DFT results

Task: estimate the PET-OMat-S (machine-learned potential) result for La2IrCuSb4 (#115) (remark: without LO-TO splitting).
Answer: ω_max(Γ) 178 cm⁻¹

Task: estimate the SevenNet-l3i5+D3(BJ) (machine-learned potential) result for ordered Sc0.625Al0.375N (#166).
Answer: Hill-averaged shear modulus GH 118.6 GPa, polycrystalline Young's modulus (Hill) 300.9 GPa, C11 391.6 GPa, C12 147.2 GPa, C13 101.5 GPa and C33 464.3 GPa

Q: What does PBE+U give for Sr3Cr2O5F2 (I4/mmm)?
A: The net magnetization is 0.00 μB per atom.

Q: What does r²SCAN give for CuZnO2 (#156) (remark: without LO-TO splitting)?
A: The ω_max(Γ) is 487 cm⁻¹.

Q: What does GGA-PBEsol give for Sn4S5SeTe2 (#8) (+4.5% biaxial strain in (010), no Poisson relaxation)?
A: The energy relative to the unstrained structure is 19.68 meV atom⁻¹ and the average in-plane stress (tensile positive) is 2.368 GPa.

Q: What does PET-OMat-S (machine-learned potential) give for FeAu2CdZn4 (#166)?
A: The C11 is 148.4 GPa, the C12 is 85.05 GPa, the C13 is 66.81 GPa, the C33 is 114.1 GPa and the C44 is 9.92 GPa.

Task: estimate the GGA-PBE result for Cu2InAlO4 (P2/m) (-2.4% biaxial strain in the (001) plane).
Answer: calculated energy gap 0.99 eV

Q: What does GGA-PBEsol give for IrCo (#166) ((0001) plane strained biaxially by -0.8%)?
A: The N(E) within ~0.4 eV of EF is 1.275 states/eV per atom, the highest spin moment of any atom is 1.419 Bohr magnetons, the energy relative to the unstrained structure is 3.740 meV atom⁻¹ and the average in-plane stress (tensile positive) is -6.011 GPa.

Q: What does AM05+U give for MgCo2O3 (#156)?
A: The CBM effective mass is 0.27 m₀.

Q: What does rev-vdW-DF2 give for ordered Sn0.75Ge0.25Se (#6) ((001) plane strained biaxially by +1%)?
A: The average volume per atom is 26.7 Å^3/atom.

Q: What does GW (G₀W₀@PBE) give for Ba2ZrTiO6 (#225) (+1% [001] uniaxial strain)?
A: The calculated energy gap is 3.87 eV.
Measurements on unstrained Ba2ZrTiO6 (alloy, Pm-3m) find a band gap of 3.3 eV (diffuse reflectance).

Q: What does vdW-DF-C09 give for InAlB2N4 (#160) (remark: doubtful: it includes the strain energy of another functional's geometry)?
A: The E_form is -0.70 eV/atom.

Task: estimate the GW (G₀W₀@PBE) result for trigonal Te (P3121).
Answer: calculated energy gap 0.47 eV
Measurements on Te (P3121) find a band gap of 0.34 eV (hexagonal).

Q: What does LDA give for LaAgO2 (#166) (uniaxially strained by +2% along [0001], zero transverse strain)?
A: The lowest ω_opt(Γ) (< 0 if imaginary) is 87.22 cm⁻¹.

Q: What does r²SCAN give for HfWO5 (#6) (sheared by +1.2% between the [010] and [001] axes)?
A: The CBM effective mass is 0.75 m₀.

Q: What does rev-vdW-DF2 give for HfSSe (P2/m) (-3% biaxial strain in the (100) plane) (remark: doubtful: so small a gap may close between the k-points)?
A: The calculated energy gap is 0.02 eV.